Computed values

Calculations on ordered GeS0.25Se0.75 (Pm, No. 6) (+1% biaxial strain in the (001) plane) with rev-vdW-DF2 yield a strain-induced change in total energy of 1.192 meV atom⁻¹ and an average in-plane normal stress (+ tensile, − compressive) of 0.922 GPa. Calculations on BeCdSeS (Pmm2, No. 25) with SevenNet-l3i5 (machine-learned potential) yield an atomic volume of 21.4 Å³ per atom. Calculations on Ga2InAl2N5 (R3m, No. 160) (-2% biaxial strain in the (0001) plane) with DFT (LDA) yield a strain along the (0001) plane normal of 0.708 %. Calculations on YInSc2O6 (R32) (at 8 GPa) with PET-OMat-S (machine-learned potential) yield an atomic volume of 12.1 Å³ per atom. With DFT-PBE, we obtain for Hf8O13 (R-3) (+0.8% biaxial strain in the (10-10) plane) an atomic volume of 14.3 Å³ per atom. With r2SCAN+SOC, we obtain for elpasolite Cs2NaYBr6 (Fm-3m) (remark: without LO-TO splitting) a highest phonon wavenumber at q = 0 (without LO–TO splitting) of 199 cm^-1. Calculations on GeSi3O8 (P2/m) (-1.6% uniaxial strain along [100]) with PET-OMat-S (machine-learned potential) yield an atomic volume of 8.4 Å³ per atom. Calculations on Ga2InN3 (P-3m1) with DFT (LDA) yield an atomic volume of 10.3 Å³ per atom. With DFT-PBE, we obtain for ordered NiGe0.125Si0.875 (Pm, No. 6) (+4.5% uniaxial strain along [100]) a DOS near EF (about ±0.4 eV) of 0.316 states/eV per atom and an axial stress under uniaxial loading (tensile positive) of 4.229 GPa. With PW91, we obtain for Pt2InAs (Pmn21) a DOS near EF (about ±0.2 eV) of 0.288 states/eV per atom. Calculations on a sheet of TaSe2 (+0.75% uniaxial strain along a shortest lattice vector) with DFT-PBE yield a minimum optical phonon frequency ω_min at the Γ point (imaginary modes negative) of 129.8 cm^-1. Calculations on Mg2PtO4 (Imma, No. 74) (-2.25% uniaxial strain along [001]) with DFT (LDA) yield a maximum first-shell O–neighbour separation r_max of 2.076 angstrom and an average transverse strain of 0.802 %. Calculations on CdMnSeTe (Cm, No. 8) with DFT-HSE06 yield a maximum local spin moment of 4.289 μ_B. With DFT (LDA), we obtain for an atomically thin sheet of SnGeSeTe (+0.8% uniaxial strain in its plane, at right angles to a shortest lattice vector) a lattice constant a of 4.127 angstrom, a b of 4.504 angstrom, a mean distance to the closest neighbouring atom of 2.679 angstrom, a thickness between the outermost atoms of 2.797 angstrom, a shortest Se nearest-neighbour distance of 2.662 angstrom and a maximum first-shell Se–neighbour separation r_max of 2.664 angstrom. Calculations on LiMg6MnO8 (P4/mmm) (+2% biaxial strain in the (100) plane) with DFT-PBE yield a DOS near EF (about ±0.4 eV) of 0.038 states/eV per atom and a maximum local spin moment of 3.935 μ_B. With DFT-r2SCAN, we obtain for tetragonal CaWO4 an atomic volume of 13.0 Å³ per atom. Measurements on CaWO4 (I41/a) find a volume of 13.03 Å³/atom (diffraction).